{"compound": "Y2CN2O2", "space_group": "P-3m1", "system": "-3% (0001) biaxial strain", "method": "DFT (r2SCAN)", "lattice parameter along the a axis [angstrom]": 3.595, "lattice constant c [angstrom]": 8.372, "mass per unit volume [g/cm³]": 4.426, "average nearest-neighbor distance ⟨d_NN⟩ [angstrom]": 1.769, "shortest center-to-vertex distance in the C coordination polyhedron [angstrom]": 1.228, "first-shell C bond distance (max.) [angstrom]": 1.228}
{"compound": "In5Al2P4As3", "space_group": "R3m", "system": "+0.8% biaxial strain in the (0001) plane", "method": "hybrid DFT (HSE06)", "lattice parameter along the a axis [angstrom]": 4.179, "lattice constant c [angstrom]": 70.93, "mass per unit volume [g/cm³]": 4.535, "average nearest-neighbor distance ⟨d_NN⟩ [angstrom]": 2.512, "shortest center-to-vertex distance in the As coordination polyhedron [angstrom]": 2.449, "first-shell As bond distance (max.) [angstrom]": 2.646}
{"compound": "hafnium tin platinum selenide (Hf2SnPtSe8)", "space_group": "P2/m", "system": "+2.4% [100] uniaxial strain", "method": "r²SCAN+D3(BJ)", "lattice parameter along the a axis [angstrom]": 6.620, "unit cell dimension b [angstrom]": 3.741, "lattice constant c [angstrom]": 12.11, "mass per unit volume [g/cm³]": 7.214, "average nearest-neighbor distance ⟨d_NN⟩ [angstrom]": 2.626, "shortest center-to-vertex distance in the Se coordination polyhedron [angstrom]": 2.542}
{"compound": "rhombohedral LaCuO3", "method": "DFT (r2SCAN)", "lattice parameter along the a axis [angstrom]": 5.487, "lattice constant c [angstrom]": 13.18, "mass per unit volume [g/cm³]": 7.263, "average nearest-neighbor distance ⟨d_NN⟩ [angstrom]": 2.052, "lab value": "a = 5.499, c = 13.217 Å (diffraction)"}